{"compound": "nickel hydride", "space_group": "#131", "method": "SCAN", "electronic density of states near the Fermi level (within about 0.2 eV) [states/eV per atom]": 0.434, "mean Fermi velocity ⟨v_F⟩ [10⁵ m/s]": 3.795}
{"compound": "AlB3N4", "space_group": "P-6m2", "method": "rev-vdW-DF2", "remark": "doubtful", "hole effective mass (harmonic mean over directions) [m_e]": 1.243}
{"compound": "SnCO4", "space_group": "#125", "method": "DFT (PBEsol)", "remark": "doubtful", "electronic density of states near the Fermi level (within about 0.4 eV) [states/eV per atom]": 0.101}
{"compound": "VOCl", "space_group": "Pmmn", "system": "-2.4% biaxial strain in the (001) plane", "observed": "unstrained VOCl (Pmmn): volume = 16.44 Å³/atom (diffraction)", "method": "r²SCAN+D3(BJ)", "average volume per atom [A^3/atom]": 15.9}
{"compound": "Mo2NbHfC2", "space_group": "#156", "method": "PET-OMat-S (machine-learned potential)", "elastic tensor component C44 [GPa]": 68.70, "VRH Poisson's ratio": 0.316, "polycrystalline longitudinal sound velocity [km s⁻¹]": 5.830, "isotropic aggregate V_S [km s⁻¹]": 3.025, "elastic Debye temperature θ_D [K]": 420.3}
{"compound": "alpha-LiH2N", "space_group": "#82", "system": "biaxial ε_∥ = -1.5%, (110) plane", "method": "DFT (r2SCAN)", "remark": "doubtful: two programs disagree under PBEsol", "hole effective mass (harmonic mean over directions) [m_e]": 3.879}
{"compound": "AlGa2ScO6", "space_group": "#146", "method": "DFT (r2SCAN)", "hole effective mass (harmonic mean over directions) [m_e]": 1.898, "Voigt–Reuss–Hill shear modulus [GPa]": 101.9, "isotropic Young's modulus in the Voigt–Reuss–Hill (VRH) scheme [GPa]": 264.5, "elastic tensor component C11 [GPa]": 394.3, "elastic tensor component C12 [GPa]": 180.2}
{"compound": "Pt3CoFe4", "space_group": "#139", "system": "biaxial ε_∥ = -1.2%, (001) plane", "method": "DFT (PBE)", "electronic density of states near the Fermi level (within about 0.2 eV) [states/eV per atom]": 0.802, "spin polarization around the Fermi energy [%]": -58.88, "largest atomic spin magnetic moment [μ_B]": 2.808, "half-trace of the in-plane stress tensor (compression negative) [GPa]": -3.230}
{"compound": "ordered GaSe0.75S0.25", "space_group": "#156", "method": "PBE+D3(BJ)", "cell length a [Å]": 3.740, "c-axis lattice parameter [Å]": 15.77, "mass density [g/cm3]": 4.761, "mean NN distance [Å]": 2.445}
{"compound": "monoclinic aluminum niobate", "space_group": "#12", "system": "+4.5% (100) biaxial strain, out-of-plane dimension fixed", "method": "DFT (PBE)", "remark": "doubtful", "hole effective mass (harmonic mean over directions) [m_e]": 4.320}
{"compound": "Si3GeSn2", "space_group": "#119", "system": "under 1 GPa pressure", "method": "HSE06@PBE", "theoretical band gap [eV]": 0.81}
{"compound": "SnGeO4", "space_group": "I-4", "method": "PBE+D3", "remark": "doubtful: it includes the strain energy of another functional's geometry", "formation energy [eV per atom]": -1.43}